Computed values

K2NpCl6 (C2/m, no. 12) was studied in r²SCAN+U, where its mean energy of the filled chlorine 3p states measured from the valence band edge equals -1.62 eV.

Within r2SCAN, Y3ReO8 (P21/c) is found to have an atomic volume of 12.1 Å³ per atom. Experimentally, it has a volume of 12.09 Å³/atom (diffraction).

C11H16N3O8P (P-1, no. 2) was studied in r²SCAN+rVV10, where its effective mass of electrons at an angle of 8° to the normal of the (100) plane equals 11 mₑ.

Within r2SCAN, W3Al (Pm-3n) is found to have a σ_abs/V for a small spherical nanoparticle in water at λ = 400–700 nm of 9.1 μm²/μm³ and a σ_abs/V for a small spherical nanoparticle in water at λ = 700–1350 nm of 3.7 μm²/μm³.

Within r²SCAN+rVV10, TiMo2Te6 (C2/m, no. 12) is found to have an avg. Bader vol. (Ti) of 10.7 Å^3, an avg. Bader vol. (Mo) of 15.8 Å^3 and an avg. Bader vol. (Te) of 32.9 Å^3.

Within r2SCAN, Sr2Ge3O8 (P21/c, no. 14) is found to have a band-gap shift per unit pressure of 47.4 meV/GPa, a computed band gap volume deformation potential of -2.42 eV, a computed logarithmic volume derivative of the minimum direct bandgap of -2.36 eV and a bulk modulus B of 50.9 GPa.

Within r2SCAN, Pr3GeO5(PO4) (P21/c) is found to have an elastic constant C11 of 210 GPa, an elastic constant C12 of 79.7 GPa, an elastic constant C13 of 65.5 GPa, an elastic constant C22 of 211 GPa, an elastic constant C23 of 53.1 GPa and an elastic constant C33 of 208 GPa.

Sc2NiB6 (Pbam) was studied in r2SCAN, where its Sc 3d projected DOS at the Fermi level (states/eV per Sc atom) equals 0.46, its Ni 3d projected DOS at the Fermi level (states/eV per Ni atom) equals 0.89 and its B 2p projected DOS at the Fermi level (states/eV per B atom) equals 0.17.

Tl2SeOF4 (Cmcm, no. 63) was studied in r²SCAN+rVV10, where its atomic volume equals 17.5 Å³ per atom.

Within r2SCAN, MnPt7Sb2 (I4/mmm, no. 139) is found to have a formation energy per atom of -0.41 eV/atom.

ScZrCS (P-3m1) was studied in r2SCAN, where its optical dielectric constant (real part, 633 nm) equals 9.0 and its imaginary permittivity ε″ at 633 nm equals 9.3.

Within r2SCAN, SrRuPdGe2 (I-4m2, no. 119) is found to have an elastic constant C11 of 183 GPa, an elastic constant C12 of 72.1 GPa, an elastic constant C13 of 55.6 GPa, an elastic constant C33 of 95.9 GPa, an elastic constant C44 of 61.1 GPa and an elastic constant C66 of 82.1 GPa.